According to r2SCAN+D3(BJ), the Ba2LaRhO6 (110) surface [Fm-3m] (d_slab = 9.0 Å) has a total magnetic moment per atom of 0.2 μB/atom.
At the DFT-r2SCAN level, Ca2Fe2P2CN [Imma] shows a total magnetic moment per atom of 0.4 μB/atom.
According to PBEsol+SOC, the (101) surface of U2Cu4As5 [I4/mmm] (3.9 Å film) (remark: doubtful) has a total magnetic moment per atom of 0.1 μB/atom.
According to r2SCAN+rVV10, CoPtCu4 [P-3m1] has a total magnetic moment per atom of 0.3 μB/atom.
According to DFT-r2SCAN, the VRhSb (110) surface [F-43m] (d_slab = 8.5 Å) has a total magnetic moment per atom of 0.3 μB/atom.
At the r2SCAN+rVV10 level, the La2FeSnO6 (11-20) surface [R-3] (d_slab = 11.6 Å) (remark: not the ground state) shows a total magnetic moment per atom of 0.5 μB/atom.
According to DFT-PBEsol, the UV2O6 (11-20) surface [P-31m] (d_slab = 9.9 Å) has a total magnetic moment per atom of 0.4 μB/atom.
According to HISS, the (11-20) surface of PdNiF6 [R-3] (9.8 Å film) has a total magnetic moment per atom of 0.2 μB/atom.
At the DFT-r2SCAN level, the IrCo4Al5 (101) surface [P4/mmm] (d_slab = 11.2 Å) shows a total magnetic moment per atom of 0.3 μB/atom.
At the DFT-PBEsol level, the MoGeO4 (110) surface [I41md] (d_slab = 4.5 Å) shows a total magnetic moment per atom of 0.0 μB/atom.
According to HISS, Co4V2SiGe3 [Amm2] (remark: doubtful: the cells may be in different spin or electronic states, so their differences needn't come from the stated change) has a total magnetic moment per atom of 0.9 μB/atom.
At the OFR2 level, FePd4 [I4/m] shows a total magnetic moment per atom of 0.9 μB/atom.
According to optPBE-vdW, a (100) film of Ca2CuFeO3S (about 8 Å thick, with Al for the outermost Fe) has a total magnetic moment per atom of 0.2 μB/atom.
At the DFT-HSE06 level, the Mn4GeS8 (001) surface [F-43m] (d_slab = 13.9 Å) shows a total magnetic moment per atom of 1.2 μB/atom.
At the DFT-r2SCAN level, the NaGdSe2 (11-20) surface [R-3m] (d_slab = 8.3 Å) shows a total magnetic moment per atom of 1.8 μB/atom.
According to DFT (LDA), FeNi2 [P-62m] has a total magnetic moment per atom of 1.3 μB/atom. In experiments on FeNi2 (alloy, Fm-3m), the saturation moment per atom is 1.444 μB (2 K, SQUID).
According to DFT-HSE06, CoNi3Au2Cu2N2 [Fmmm] (remark: doubtful) has a total magnetic moment per atom of 0.1 μB/atom.
At the DFT-r2SCAN level, a two-dimensional crystal of BaRh2F12 [P-1] (2L) shows a total magnetic moment per atom of 0.3 μB/atom.
At the revTPSS level, Pt2CoPdNi12 [Fmm2] shows a total magnetic moment per atom of 0.7 μB/atom.
According to DFT-PBEsol, SmN [Fm-3m] has a total magnetic moment per atom of 2.5 μB/atom. Measurements on it find a net moment of 0.0175 μB/atom (roughly, with spin and orbital parts nearly cancelling).
At the DFT-r2SCAN level, MnFe5Ni6 [C2/m] shows a total magnetic moment per atom of 1.9 μB/atom.
At the DFT-PBEsol level, the Ni2In-type FeNiGe (10-10) surface (d_slab = 10.4 Å) (remark: not the ground state) shows a total magnetic moment per atom of 0.8 μB/atom.
According to DFT-PBEsol, the GdS2 (001) surface [P21/c] (d_slab = 15.5 Å) has a total magnetic moment per atom of 2.3 μB/atom.
At the TASK level, Ag2Cr2SnS6 [C2/m] shows a total magnetic moment per atom of 0.5 μB/atom.
According to DFT-PBEsol, a (110) film of Fe5O8 (about 10 Å thick) has a total magnetic moment per atom of 1.2 μB/atom.
According to DFT-PBEsol, Co4Ni [Immm] has a total magnetic moment per atom of 1.4 μB/atom.
At the BEEF-vdW level, the (100) surface of Mg3MnO4 [I4/mmm] (10.6 Å film) (remark: not the ground state) shows a total magnetic moment per atom of 0.6 μB/atom.
According to DFT-PBEsol, the TiMnGaC (10-10) surface [P63mc] (d_slab = 7.7 Å) has a total magnetic moment per atom of 0.3 μB/atom.
At the DFT-PBEsol level, a (010)-oriented film of Sr2FeTaO6 (thickness of about 11 Å, with substitution of the outermost O by Se) shows a total magnetic moment per atom of 0.4 μB/atom.
At the DFT-r2SCAN level, NbVAs2Te2 [C2/c] shows a total magnetic moment per atom of 0.3 μB/atom.
At the r2SCAN+rVV10 level, MoNi4 [C2/m] shows a total magnetic moment per atom of 0.5 μB/atom.
At the mBJ level, CsOsF6 [R-3m] shows a total magnetic moment per atom of 0.4 μB/atom.